Computed values

monoclinic vanadium(IV) telluride in C2/m; r2SCAN+rVV10; volume: 25.9 Å³ per atom
Rb2K3AuAs2 in P63/mmc; r2SCAN meta-GGA; volume: 36.0 Å³ per atom
YbCl$_2$ (ytterbium dichloride) in Pbca; r2SCAN meta-GGA; volume: 24.8 Å³ per atom [experiment: volume = 25.61 Å³/atom (diffraction)]
Zr26SnO54 in R-3m; r2SCAN meta-GGA; volume: 11.1 Å³ per atom